Computed values

compound & space group & case & experiment & theory & formation enthalpy [eV per atom] \\
\hline
SrGa2As2 (strontium gallium arsenide) & R-3m & - & - & r2SCAN+rVV10 & -0.78 \\
GaAlO3 (gallium aluminum oxide) & R32 & - & - & HSE06 & -2.53 \\
Cu3Se2 (copper selenide) & P-421m & - & formation enthalpy -94.6 kJ/mol, or -0.1961 eV/atom (powder, 298.15 K, EMF) & r2SCAN & -0.19 \\
Sr2Mg2CuP3 (strontium magnesium copper phosphide) & P63/mmc & - & - & r2SCAN & -1.07 \\
Li-Pd-Cu compound LiPdCu4 & Cmmm & - & - & r2SCAN & -0.13 \\
Na-Mg-Pd-Cd compound Na3MgPd2Cd4 & P4/mbm & - & - & r2SCAN & -0.24 \\
Al2VO4(PO4) & Amm2 & - & - & r2SCAN & -2.80 \\
VReO6 (vanadium rhenium oxide) & I4 & - & - & r2SCAN & -1.97 \\
Cu2P2SeS & P21 & - & - & r2SCAN & -0.20 \\
K-Pt-Al compound KPt2Al2 & I4/mmm & - & - & r2SCAN+rVV10 & -0.65 \\
Th2Al2C3 (thorium aluminum carbide) & C2/m & - & - & r2SCAN & -0.45 \\
Zr-Tc-Bi compound Zr6TcBi2 & P-62m & - & - & r2SCAN & -0.38 \\
Li-Mg-In compound Li2Mg2In & R3m & spin polarisation off & - & r2SCAN & -0.20 \\
SrZnSn2O6 & R3 & - & - & HSE06 & -1.85 \\
YThP2 (yttrium thorium phosphide) & R-3m & - & - & r2SCAN & -1.81 \\
K2TeOF4 & C2/c & - & - & r2SCAN & -2.46 \\